Simulation summary

According to GFN1-xTB (tight binding), Ge5C3 in P3m1 has a V/N of 16 Å3/atom. At the PBE+D3(BJ) level, MoSSe in P3m1 shows a V/N of 18 Å3/atom. According to GGA-PBEsol, SnMgCS in #160 has a V/N of 20 Å3/atom. At the GGA-PBE level, NaAg3Cl2Br2 in #166 (at p = 1 GPa) shows a V/N of 23 Å3/atom. At the MACE-MPA-0 (machine-learned potential) level, AlRbSiO4 in #173 shows a V/N of 16 Å3/atom. At the GGA-PBEsol level, HfMn2V in #225 shows a V/N of 13 Å3/atom. According to PBE+D3(BJ), MgSn5O6 in Cm (at 9 GPa) has a V/N of 15 Å3/atom. At the LAK level, AgYOS in #119 shows a V/N of 19 Å3/atom. According to CHGNet 0.3.0 (machine-learned potential), InGa2N3 in I-4m2 (+1% biaxial strain in the (001) plane) has a V/N of 13 Å3/atom. According to GGA-PBEsol, InGa2AlO6 in R3 (+1% uniaxial strain along [0001]) has a V/N of 10 Å3/atom. According to DFT-LDA, Mn2HfTiO6 in R3 (-0.5% biaxial strain in the (0001) plane) has a V/N of 11 Å3/atom. At the PBE+U level, V4BaRb2O12 in #123 shows a V/N of 20 Å3/atom. According to GFN1-xTB (tight binding), GaAlAs2 in #115 (+0.8% biaxial strain parallel to (001)) has a V/N of 23 Å3/atom. According to MACE-MPA-0+D3(BJ) (machine-learned potential), MoWSe2Te2 in #187 (+2.4% biaxial strain parallel to (0001)) has a V/N of 23 Å3/atom. According to PBE+D3(BJ), Mo4S4SeTe3 in Pm has a V/N of 21 Å3/atom. At the PBE+U level, VCoF5 in #15 shows a V/N of 13 Å3/atom. At the GGA-PBE level, HfPbO2S in #25 (at p = 4 GPa) shows a V/N of 17 Å3/atom. At the GGA-PBEsol level, Al6N3PAs2 in #8 (-1.5% [001] uniaxial strain) shows a V/N of 15 Å3/atom. According to GGA-PBEsol, Al5Mg2 in #139 has a V/N of 18 Å3/atom. According to GGA-PBE, GaCuSi2O6 in #15 has a V/N of 14 Å3/atom. According to LAK, Heusler SnFe2Ti (-1% biaxial strain parallel to (001)) has a V/N of 14 Å3/atom. As measured, unstrained SnFe2Ti (Fm-3m) has a volume of 13.96 Å³/atom (diffraction). According to optB86b-vdW, ZrTiSi2 in P2/m has a V/N of 16 Å3/atom. At the DFT-LDA level, InAgPBr in #24 shows a V/N of 27 Å3/atom. At the GFN1-xTB (tight binding) level, SiSn in #186 shows a V/N of 28 Å3/atom. According to GGA-PBE, alpha-TeVO4 in #14 (+1.5% [100] uniaxial strain) has a V/N of 13 Å3/atom. As measured, unstrained TeVO4 (P21/c) has a volume of 13.41 Å³/atom (diffraction). At the PET-OMat-S+D3(BJ) (machine-learned potential) level, HgTe in #186 shows a V/N of 35 Å3/atom. Experimentally, HgTe (F-43m) has a volume of 33.70 Å³/atom (diffraction). At the PET-OMat-S (machine-learned potential) level, Mo shows a V/N of 16 Å3/atom. Experiment gives Mo (Im-3m) a volume of 15.57 Å³/atom (diffraction). According to GGA-PBEsol, SnPbSeTe in #123 (-1.5% biaxial strain parallel to (001)) has a V/N of 29 Å3/atom. According to GGA-PBEsol, Ag3ZrB2 in #191 has a V/N of 14 Å3/atom. At the PBE+D3(BJ) level, ZrSnSe4 in C2/m (-1% uniaxial strain along [001]) shows a V/N of 25 Å3/atom. According to DFT-LDA, GaInSb2 in #156 has a V/N of 31 Å3/atom. At the GFN1-xTB (tight binding) level, Ga4NPAs2 in R3m shows a V/N of 21 Å3/atom.